DFT results

At the RPBE level, Na$_2$Se (disodium selenide) (#139) shows a calculated bandgap energy of 2.2 eV. According to HSEsol, the (11$\bar{2}$0) facet of MgZnSSe (#156) (6.1 Å thin film) has a calculated bandgap energy of 3.6 eV. According to WC, HfTiN$_2$ (hafnium titanium nitride) (#123) has a calculated bandgap energy of 0.0 eV. According to HSE06@PBE, Li$_{16}$Ta$_2$P$_8$O (#148) has a calculated bandgap energy of 2.5 eV. According to HSE06@PBE, the (11$\bar{2}$0) facet of Ga$_4$AlAs$_5$ (gallium aluminum arsenide) (#8) (8.1 Å thin film) has a calculated bandgap energy of 1.7 eV. Experiment gives Al0.2Ga0.8As (alloy, F-43m) a band gap of 1.76 eV (film, low temperature, -400 mV bias, photocurrent onset). According to DFT (r2SCAN), Ta2Mo2CN (I-4m2) has a calculated bandgap energy of 0.0 eV. According to PBE+D3(BJ), an atomically thin sheet of beta-gallium monoselenide (2L) has a calculated bandgap energy of 1.5 eV. Measurements on GaSe (P63/mmc) find a band gap of 3.5 eV (film, doped, 1 layer, 77 K, scanning tunnelling spectroscopy). According to DFT (LDA), Cs$_4$SnGeI$_{12}$ (#166) has a calculated bandgap energy of 0.0 eV. At the HSEsol level, the (0001) facet of 4H diamond (carbon) (H-terminated 4.1 Å slab) shows a calculated bandgap energy of 3.9 eV. Measurements on bulk C (diamond, Fd-3m) find a band gap of 5.33 eV (298 K). At the DFT-PBEsol level, the (11$\bar{2}$0) facet of InGaN$_2$ (indium gallium nitride) (#156) (8.4 Å thin film) shows a calculated bandgap energy of 0.7 eV. As measured, In0.5Ga0.5N (alloy, wurtzite, P63mc) has a band gap of 1.75 eV (film, 295 K, optical absorption). At the HSE06@PBE level, an atomically thin sheet of CaH$_4$CdO$_4$ (#10) (3L) shows a calculated bandgap energy of 4.3 eV. At the HSE06@PBE level, the (11-20) surface of InGaAlAs3 (P3m1) (8.2 Å film) shows a calculated bandgap energy of 1.7 eV.